When GaAl2P2Sb (P3m1) (+2% uniaxial strain along [0001]) is calculated with PBEsol (remark: doubtful: the gap is so narrow that the bands may be crossed or inverted), the theoretical electronic band gap is 0.04 eV.
When zinc blende ZnS (under an applied pressure of 2.5 GPa) is calculated with PBEsol, the bulk modulus is 91 GPa. Measurements on ZnS (zincblende, F-43m) at ambient pressure find a bulk modulus of 77 GPa (low-temperature limit).
When hexagonal MgB2 (under an applied pressure of 10 GPa) is calculated with PBE, the theoretical electronic band gap is 0.00 eV. When MgB2 (P6/mmm) at ambient pressure is measured, the band gap is 0 eV (a metal, no gap).
We ran PBEsol on HSE06 bands+SOC on HfSiC2 (P3m1) (-1.6% uniaxial strain parallel to [1-100]) and found that its direction-averaged hole drift mobility at 300 K is 61.34 cm²/Vs, its μp (∥ stress, 300 K) is 79.85 cm²/Vs and its mean hole mobility transverse to the applied stress at 300 K is 52.09 cm²/Vs.
When ordered Li2Se0.75S0.25 (Pm-3m) is calculated with PET-OMAD-S (machine-learned potential), the formation energy per atom is -1.28 eV per atom.
When body-centered cubic V is calculated with PET-OMAD-S (machine-learned potential), the cell volume per atom is 12.9 Å3/atom. Experiment gives it a volume of 13.83 Å³/atom (diffraction).
When BaClI (P4/nmm) is calculated with PBEsol (remark: without LO-TO splitting), the highest phonon wavenumber at q = 0 (without LO–TO splitting) is 189 1/cm.
When ordered Si0.5Ge0.5 (P-6m2) (-3.6% biaxial strain parallel to (10-10)) is calculated with Tersoff (force field), the strain-induced change in total energy is 34.12 meV/atom and the mean in-plane stress σ∥ (positive = tensile) is -7.430 GPa.
When ordered Sc0.5Ga0.5N (P3m1) (under an applied pressure of 10 GPa) is calculated with PET-OMat-S (machine-learned potential), the cell volume per atom is 12.4 Å3/atom.
When Rb4BrF3 (Pm-3m) is calculated with revPBE, the effective mass of electrons is 0.48 m0.
When Ag2S (Pn-3m) is calculated with PBEsol, the theoretical minimum direct band gap is 1.637 eV. Experimentally, Ag2S (P21/c) has a band gap of 1.0 eV (300 K).
We ran PBEsol on ordered Sc0.5Al0.5N (P-4m2) ((100)-plane biaxial strain: +1.5%, cell clamped out of plane) and found that its effective mass of electrons is 0.64 m0.